LDA predicts that AlAgMg2Ba in I4mm has a volume of 25.2 Å³ per atom.
HSE12s gives Mo3Ti3Ge2Si in P-62m a volume of 15.2 Å³ per atom.
SCAN+rVV10 gives ThSi2-type yttrium disilicide (-1.5% biaxial strain parallel to (110)) a volume of 18.5 Å³ per atom. Experiment gives unstrained YSi2 (P6/mmm) a volume of 17.71 Å³/atom (diffraction).
r²SCAN predicts that Nb2WAl3 in R-3m has a resistivity at 300 K of 61.7 μΩ cm.
PET-OMat-S (machine-learned potential) gives BaPt4Ga in F-43m (remark: without LO-TO splitting) a top optical phonon of 184 cm⁻¹.
PBEsol+DMFT gives ZrMnCu2Se4 in Fmm2 a largest lasting moment of a d shell in the paramagnet of 4.749 μB and a largest instantaneous moment of a d shell of 4.777 μB.
r²SCAN predicts that ordered Cs0.25Rb0.25K0.5CdAs in C2/m (+2.4% [001] uniaxial strain) has a lowest optical phonon at the zone centre (negative if imaginary) of 37.77 cm⁻¹.
rVV10 gives ordered W0.5Mo0.5Se1.25Te0.75 in P3m1 a hole mass (harmonic mean over directions) of 1.110 m_e.
r2SCAN-L predicts that In4PAs2Sb in P-4m2 has an energy of formation of -0.29 eV per atom.
SCAN+rVV10 predicts that CsRbAuCl in R3m has a volume of 40.4 Å³ per atom.
HSE06 gives CdCaC4N4S4 in C2 a volume of 21.3 Å³ per atom.
r²SCAN predicts that PtCo2Ti in P4/mmm (-0.75% biaxial strain parallel to (001)) (remark: doubtful) has a density of states within about 0.2 eV of the Fermi level of 0.508 states/eV per atom, a mean Fermi velocity of 3.168 10⁵ m/s, a spin polarisation near the Fermi level of -89.21 %, a largest spin moment on one atom of 1.409 μB, an energy relative to the unstrained cell of 1.598 meV/atom and a mean in-plane stress, positive in tension of -2.760 GPa.